C11H9ClN2 (P-1): theory against experiment

Volume. Calculations give 9.81 Å³/atom with r2SCAN+rVV10. In the lab it is 10.29 Å³/atom (119 K, diffraction).